Simulation summary

* Ga7N2As3Sb2 [R3m], at 0.5 GPa: PET-OMAD-S (machine-learned potential) volume 20.6 Å³ per atom
* ScV3CoO8 [Cc]: PBE+U volume 11.4 Å³ per atom
* Bi2Te3-type indium sesquitelluride [R-3m]: r²SCAN+D3(BJ) volume 30.8 Å³ per atom [observed: In2Te3 (F-43m): volume 35.18 Å³/atom (diffraction)]
* VCoGe2 [P4/nmm], -1% biaxial strain in the (001) plane: PBEsol volume 13.1 Å³ per atom
* ZnSn3O4 [I4mm]: r²SCAN+D3(BJ) volume 16.7 Å³ per atom
* Fe3MnNi12 [P4/mmm]: PET-OMat-S (machine-learned potential) volume 11.1 Å³ per atom
* Co15AgSn4 [P4/mmm]: r2SCAN (remark: doubtful) volume 13.2 Å³ per atom
* HfZrV6Ge4 [Amm2], -1.2% biaxial strain in the (001) plane: HSE06 volume 15.0 Å³ per atom
* Cd3SiS2F6 [P-3m1]: SevenNet-l3i5+D3(BJ) (machine-learned potential) volume 16.9 Å³ per atom
* TaCo4Cu [F-43m]: EAM (force field) volume 12.4 Å³ per atom
* Mg2AgAlTe4 [I-42m]: vdW-DF3-opt2 volume 32.2 Å³ per atom
* Pb2MgSe3 [Immm], +3% biaxial strain in the (001) plane: HSE06 volume 27.6 Å³ per atom
* FeV2S6 [C2/m], -1% uniaxial strain along [010]: rev-vdW-DF2 volume 16.7 Å³ per atom
* Au2CuSn4 [C2/m], +1.5% biaxial strain in the (010) plane: PBEsol volume 22.3 Å³ per atom
* HgZn3S4 [R3m]: GAM volume 22.4 Å³ per atom
* Cs2AlGaC4O12 [P-1], +1% uniaxial strain along [100]: PET-OMat-S (machine-learned potential) volume 13.9 Å³ per atom